1. fcc In, substitutional Ge atom, 1/27 substitution: DFT (PBE) length of lattice vector a 4.765 angstrom, mean dopant-site bond length (CN = 12) 3.308 angstrom, lattice volume change on a per-atom basis -1.063 %
2. orthorhombic La2OS2 (space group Pnma): DFT (PBEsol) length of lattice vector a 15.62 angstrom, unit cell dimension b 4.053 angstrom, unit-cell parameter c 7.041 angstrom, calculated density 5.333 g/cm³, average nearest-neighbor distance ⟨dNN⟩ 2.554 angstrom, shortest interatomic contact 2.346 angstrom
3. hexagonal ordered W0.5Mo0.5Se2 (space group P-6m2), substitutional Al impurity at the Mo site, 1/4 substitution: PBE+D3(BJ) length of lattice vector a 3.310 angstrom, unit-cell parameter c 12.65 angstrom, mean dopant-site bond length (CN = 6) 2.529 angstrom, lattice volume change on a per-atom basis 1.242 %
4. Cs2HF (space group R-3m): DFT (PBEsol) length of lattice vector a 4.300 angstrom, unit-cell parameter c 21.21 angstrom, calculated density 4.194 g/cm³, average nearest-neighbor distance ⟨dNN⟩ 3.024 angstrom, shortest interatomic contact 3.000 angstrom
5. trigonal Cd3SSeTe (space group P3m1), substitutional Cl impurity at the S site (site 2 of 2), 1/6 substitution: r2SCAN meta-GGA length of lattice vector a 4.423 angstrom, unit-cell parameter c 21.48 angstrom, mean dopant-site bond length (CN = 4) 2.858 angstrom, lattice volume change on a per-atom basis 1.998 %
6. monoclinic In3GaGeTe5 (space group C2), substitutional P impurity at the Te site (site 5 of 5), 1/15 substitution: r2SCAN meta-GGA length of lattice vector a 7.457 angstrom, unit cell dimension b 21.42 angstrom, unit-cell parameter c 4.278 angstrom, mean dopant-site bond length (CN = 6) 2.700 angstrom, lattice volume change on a per-atom basis -2.013 %
7. monoclinic molybdenum ruthenium germanide MoRuGe2 (space group P2_1): DFT (PBEsol) length of lattice vector a 4.892 angstrom, unit cell dimension b 4.863 angstrom, unit-cell parameter c 4.896 angstrom, calculated density 9.760 g/cm³, average nearest-neighbor distance ⟨dNN⟩ 2.466 angstrom, cell angle beta (conventional cell) 90.40 degrees
8. tetragonal ordered Ga0.5Al0.5P (space group P-4m2), substitutional Si impurity at the Ga site, 1/8 substitution: DFT (PBEsol) length of lattice vector a 3.831 angstrom, unit-cell parameter c 5.478 angstrom, mean dopant-site bond length (CN = 4) 2.283 angstrom, lattice volume change on a per-atom basis -0.919 %
9. tetragonal intermetallic RhCoAl2 (space group P4/mmm), substitutional Pd impurity at the Rh site, x_Pd = 25%: r2SCAN meta-GGA length of lattice vector a 2.916 angstrom, unit-cell parameter c 5.850 angstrom, mean dopant-site bond length (CN = 14) 2.738 angstrom, lattice volume change on a per-atom basis 1.074 %
10. C15 CaNi2 (space group Fd-3m): DFT (PBEsol) length of lattice vector a 7.073 angstrom [measured: a = 7.239 Å (MgCu2 type, X-ray diffraction)]
11. orthorhombic Al2NP (space group C222), with +0.8% equibiaxial strain parallel to (110) in the ordered crystal's frame: DFT (PBE) length of lattice vector a 4.918 angstrom, unit cell dimension b 4.993 angstrom, unit-cell parameter c 4.954 angstrom
12. monoclinic Cd5Zn3S4Se4 (space group Cm): r2SCAN meta-GGA length of lattice vector a 27.18 angstrom, unit cell dimension b 4.104 angstrom, unit-cell parameter c 7.136 angstrom, cell angle beta (conventional cell) 95.12 degrees
13. rhombohedral Hf2Zr2CN3 (space group R3m), substitutional Sc impurity at the Zr site (next to 3 C and 3 N), 1/8 substitution: DFT (PBEsol) length of lattice vector a 3.219 angstrom, unit-cell parameter c 31.50 angstrom, mean dopant-site bond length (CN = 6) 2.295 angstrom, lattice volume change on a per-atom basis -0.291 %
14. hexagonal Sc2AgGeN4 (space group P-6m2), substitutional Mo impurity at the Sc site, 1/8 substitution: DFT (PBEsol) length of lattice vector a 3.590 angstrom, unit-cell parameter c 9.190 angstrom, mean dopant-site bond length (CN = 5) 1.998 angstrom, lattice volume change on a per-atom basis 0.463 %
15. hexagonal KSrCO3F (space group P-6m2): r2SCAN meta-GGA length of lattice vector a 5.246 angstrom, unit-cell parameter c 4.710 angstrom, calculated density 3.043 g/cm³, average nearest-neighbor distance ⟨dNN⟩ 1.828 angstrom, shortest interatomic contact 1.290 angstrom [measured: a = 5.26, c = 4.696 Å (293 K, diffraction)]
16. monoclinic titanium molybdenum carbide Ti4Mo4C5 (space group Cm): DFT (PBE) length of lattice vector a 10.41 angstrom, unit cell dimension b 6.093 angstrom, unit-cell parameter c 6.050 angstrom